First-principles data

ordered In0.5Ga0.5As0.5P0.5 (R3m)
functional: HSE06
theoretical smallest direct band-gap energy E_g,dir: 0.65 eV
theoretical fundamental gap including spin–orbit effects: 0.53 eV
density ρ: 4.96 g/cm³
energy relative to competing phases: 87 meV per atom

Mg3MoO6 (R3)
functional: r²SCANh
theoretical smallest direct band-gap energy E_g,dir: 3.84 eV
theoretical fundamental gap including spin–orbit effects: 3.66 eV
density ρ: 4.24 g/cm³
energy relative to competing phases: 48 meV per atom

ordered Hg0.5Cd0.25Zn0.25S (I-42m)
functional: r2SCAN
theoretical smallest direct band-gap energy E_g,dir: 0.76 eV

Hf3SnO8 (P2)
functional: HSE06
theoretical smallest direct band-gap energy E_g,dir: 5.63 eV

Cu2BeGeS4 (I-42m)
functional: HSE06
theoretical smallest direct band-gap energy E_g,dir: 1.73 eV
density ρ: 4.03 g/cm³
energy relative to competing phases: 18 meV per atom

WSe2 (R3m)
functional: HSE06+D3
theoretical smallest direct band-gap energy E_g,dir: 2.26 eV
density ρ: 9.97 g/cm³
energy relative to competing phases: -634 meV per atom
observed: WSe2 (P63/mmc): smallest direct gap = 1.62 eV (300 K, piezoreflectance); WSe2 (hexagonal, P63/mmc): density = 9.2 g/cm³ (298 K)

Ga2SiS (P-4m2)
functional: HSE06
theoretical smallest direct band-gap energy E_g,dir: 1.09 eV
theoretical fundamental gap including spin–orbit effects: 1.03 eV

ordered InAs0.25P0.75 (I-42m)
functional: HSE06
theoretical smallest direct band-gap energy E_g,dir: 1.16 eV

α-SnS (Pnma)
functional: HSE06
theoretical smallest direct band-gap energy E_g,dir: 1.48 eV
theoretical fundamental gap including spin–orbit effects: 1.17 eV
observed: smallest direct gap = 1.29 eV (orthorhombic layered Pmcn, 300 K, polarised photoluminescence), band gap = 1.16 eV (orthorhombic (GeS-type, Pnma), single crystal, 20 K, x-polarised optical absorption)

KInTe2 (I4/mcm)
functional: HSE06
theoretical smallest direct band-gap energy E_g,dir: 1.99 eV
theoretical fundamental gap including spin–orbit effects: 1.57 eV

PbGeS2 (R3m)
functional: HSE06
theoretical smallest direct band-gap energy E_g,dir: 0.66 eV

AgGa2AsTe2 (I-4m2)
functional: HSE06
theoretical smallest direct band-gap energy E_g,dir: 0.73 eV

TmSbO4 (P-1)
functional: HSE06
remark: 4f levels left out
theoretical smallest direct band-gap energy E_g,dir: 4.40 eV
theoretical fundamental gap including spin–orbit effects: 4.33 eV

Lu2TiO5 (Ama2)
functional: HSE06
theoretical smallest direct band-gap energy E_g,dir: 4.95 eV

SrPbO2 (C2/c)
functional: HSE06
theoretical smallest direct band-gap energy E_g,dir: 2.24 eV

Ag2HgSiTeSe3 (Cm)
functional: HSE06
theoretical smallest direct band-gap energy E_g,dir: 0.86 eV

ZrGeTe4 (Cmc2_1)
functional: HSE06
theoretical smallest direct band-gap energy E_g,dir: 0.77 eV

ordered Hg0.2Cd0.8Te (R3m)
functional: r²SCANh
theoretical smallest direct band-gap energy E_g,dir: 1.06 eV
density ρ: 6.09 g/cm³
energy relative to competing phases: 2 meV per atom
observed: Hg0.2Cd0.8Te (alloy, F-43m): band gap = 1.05 eV (300 K, optical transmission)

La3GaO6 (Cmc2_1)
functional: HSE06
theoretical smallest direct band-gap energy E_g,dir: 5.62 eV

MgCd4Se5 (P3m1)
functional: HSE06
theoretical smallest direct band-gap energy E_g,dir: 1.70 eV
theoretical fundamental gap including spin–orbit effects: 1.57 eV
density ρ: 5.06 g/cm³
energy relative to competing phases: 2 meV per atom

Aurivillius-phase barium bismuth niobate
functional: HSE06
theoretical smallest direct band-gap energy E_g,dir: 3.24 eV
density ρ: 7.72 g/cm³

Sr2TeBr2 (P-3m1)
functional: HSE06
theoretical smallest direct band-gap energy E_g,dir: 4.09 eV

LiZn2GaS4 (I-42m)
functional: HSE06
theoretical smallest direct band-gap energy E_g,dir: 3.75 eV

NiIrSbO6 (P4_2nm)
functional: r²SCAN+U
theoretical smallest direct band-gap energy E_g,dir: 0.71 eV

KLiP2O6 (C2/c)
functional: HSE06
theoretical smallest direct band-gap energy E_g,dir: 7.31 eV

CaRuO4 (P2/c)
functional: HSE06
theoretical smallest direct band-gap energy E_g,dir: 1.90 eV
theoretical fundamental gap including spin–orbit effects: 1.90 eV

CuPt-ordered In0.5Ga0.5Sb
functional: HSEsol
theoretical smallest direct band-gap energy E_g,dir: 0.19 eV
theoretical fundamental gap including spin–orbit effects: 0.00 eV
density ρ: 5.74 g/cm³
energy relative to competing phases: 24 meV per atom
observed: In0.5Ga0.5Sb (alloy, F-43m): band gap = 0.34 eV

Sc2O3 (R-3c)
functional: PBE0
theoretical smallest direct band-gap energy E_g,dir: 6.96 eV
density ρ: 3.94 g/cm³
energy relative to competing phases: 40 meV per atom
observed: Sc2O3 (Ia-3): density = 3.9 g/cm³; Sc2O3 (cubic, Ia-3): band gap = 6.0 eV

Bi3AsSe3 (R3m)
functional: HSE06
theoretical smallest direct band-gap energy E_g,dir: 0.09 eV

Ag2MnGeSe4 (I-4)
functional: HSE06
theoretical smallest direct band-gap energy E_g,dir: 1.51 eV
theoretical fundamental gap including spin–orbit effects: 1.46 eV

clinopyroxene CaFeGe2O6
functional: r²SCAN+U
theoretical smallest direct band-gap energy E_g,dir: 1.48 eV
theoretical fundamental gap including spin–orbit effects: 1.48 eV

CsCuZrSe3 (Cmcm)
functional: HSE06
theoretical smallest direct band-gap energy E_g,dir: 1.04 eV